Computed values

Crystal & Space group & Case & Theory & Volume per atom [Å3/atom] & observed \\
\hline
Ga2TeSe & R3m & - & LDA & 26 & - \\
fluorite-type CoSi2 & Fm-3m & -2.25% isotropic strain within the (111) plane & r²SCAN & 12 & unstrained CoSi2 (Fm-3m): volume = 12.87 Å³/atom (diffraction) \\
Ag2GaVTe4 & I-4 & +1% uniaxial strain along [001] & SevenNet-0 (machine-learned potential) & 31 & - \\
HfTiSe2Te2 & P3m1 & - & PBE+D3(BJ) & 25 & - \\